Simulation summary

Formula & Space group & Case & Method & Remark & Maximum zone-center phonon frequency (no LO-TO splitting) [1/cm] & experiment \\
\hline
PtTe5 & Cmmm & external pressure of 4.5 GPa & optB88-vdW & without LO-TO splitting & 160 & - \\
MgTlSbCl6 & P312 & - & PBEsol & without LO-TO splitting & 283 & - \\
GaCuMn & P63/mmc & +2.4% equibiaxial strain in (11-20) & SevenNet-l3i5 (machine-learned potential) & without LO-TO splitting & 228 & - \\
InAu2Hf & P4/mmm & - & SevenNet-l3i5 (machine-learned potential) & doubtful: it relaxed to a cell whose proportions differ from the given one's by over 8%; without LO-TO splitting & 140 & - \\
Mn6SSe2Te3 & Pm & - & PBEsol & not the ground state; without LO-TO splitting & 285 & - \\
scheelite-type BaWO4 & I41/a & +3.6% shear strain between [110] and [001] & PBE0+SOC & without LO-TO splitting & 960 & unstrained BaWO4 (scheelite, tetragonal, I41/a): highest zone-centre phonon 924 cm⁻¹ (powder, Raman) \\
Ca2Sr2P2S & I4/mmm & - & PET-OMat-S (machine-learned potential) & without LO-TO splitting & 448 & - \\
kappa-AlCo3C & - & - & PBEsol & without LO-TO splitting & 668 & - \\
3R-NbS2 & - & [11-20]–[0001] shear strain: +4.5% & HSE06+D3(BJ) & without LO-TO splitting & 412 & unstrained NbS2 (3-layer polytype, R3m): highest zone-centre phonon 450 cm⁻¹ (Raman spectroscopy) \\
LiLaSTe & R-3m & - & HSE12s & without LO-TO splitting & 316 & - \\
delafossite CuLaO2 & R-3m & ε_[11-20] = +2%, uniaxial & HSE06 & without LO-TO splitting & 642 & unstrained CuLaO2 (3-layer polytype, R-3m): highest zone-centre phonon 652 cm⁻¹ (powder, Raman) \\
Mg6CdS7 & R3m & - & SevenNet-0 (machine-learned potential) & without LO-TO splitting & 348 & - \\